* TaAs (Fdd2): PBEsol mean atomic volume 17.1 Å3/atom
* trigonal Ag1 Cu1 In2 (P-3m1): PBE formation energy per atom 0.04 eV/atom
* NiAs-type PdSb: PBEsol electrical resistivity at 300 K 14.5 μΩ cm
* body-centered cubic Ta, biaxially strained by +1% in the (001) plane, cell otherwise fixed: r2SCAN D(E) averaged from about 0.2 eV below to about 0.2 eV above E$_F$ 1.280 states/eV per atom, ⟨v$_F$⟩ 6.039 10⁵ m/s, Drude ħω_p (rms average over x, y and z) 8.658 eV, Drude ħω_p (ab-plane component) 8.613 eV, Drude plasma frequency for light polarized along c 8.749 eV, (ρλ)_avg over directions 4.423 10⁻¹⁶ Ω m² [lab value: unstrained Ta (Im-3m): plasma energy = 6.2 eV, plasma energy = 7.2 eV (295 K, Drude fit)]